compound, symmetry, theory, Debye temperature from elastic constants [K], lab value
Sc2BiSe, R-3m, PBEsol, 289.1, -
Fr3KCl4, Cmmm, PET-MAD-S 1.6+D3(BJ) (machine-learned potential), 94.29, -
InGa2PSb2, Cm, PET-OMAD-S (machine-learned potential), 240.4, -
Au8Ag3, C2/m, PBEsol, 174.8, -
ZrTi2Mn, P4/mmm, PBEsol, 319.3, -
Ba4CuAu2Zn, Cm, PET-OMAD-S (machine-learned potential), 131.5, -
RuB2, Pmmn, PBEsol, 766.2, "Debye temperature 720 K (orthorhombic layered, puckered boron honeycomb, calorimetric, low-temperature heat capacity)"
ZrNb4TaGe4, P4/m, SevenNet-l3i5 (machine-learned potential), 351.3, -
Sc2InS, R-3m, PBEsol, 375.8, -
La2ZnIn, P4/mmm, PBEsol, 199.6, -
HfMo3, Immm, r2SCAN, 350.9, -
Ga5NP4, I-4, MACE-MPA-0+D3(BJ) (machine-learned potential), 390.1, -